Within HSE06, monoclinic BaSr5SSe3Te2 (space group Cm, #8) ([100] axis strained by -2.4%, remaining dimensions unchanged) is found to have a theoretical minimum vertical band gap of 2.696 eV, an energy difference ΔE with respect to the unstrained lattice of 5.570 meV per atom and a stress along the uniaxial loading direction (positive for tension) of -2.338 GPa. orthorhombic InGaS3 (space group Cmc2_1, #36) ((010) plane strained biaxially by -1.5%) was studied in HSE12+SOC, where its theoretical minimum vertical band gap equals 3.463 eV. Measurements on unstrained InGaS3 (P61) find a band gap of 2.73 eV (imaging spectroscopic ellipsometry).